crystal & symmetry & lab value & method & G (polycrystalline average) [GPa] & polycrystalline elastic modulus E [GPa] & isotropic Poisson ratio ν & C11 [GPa] & C12 [GPa] & C13 [GPa] \\
\hline
chalcopyrite zinc tin diphosphide & I-42d, #122 & - & HSEsol & 44.3 & 112 & 0.262 & 117 & 57.9 & 58.3 \\
thenardite-type cadmium orthosilicate & - & - & rev-vdW-DF2 & 41.1 & 111 & 0.346 & 181 & 64.6 & 128 \\
rocksalt europium monotelluride & - & C11 = 93.6 GPa (77.6 K), C12 = 6.7 GPa (single crystal, 77.6 K, ultrasonic velocities) & rVV10 & 24.3 & 59.9 & 0.232 & 99.2 & 6.3 & 6.3 \\
C1 Re2 & P63/mmc, #194 & - & PBE+D3 & 280 & 688 & 0.227 & 760 & 233 & 209 \\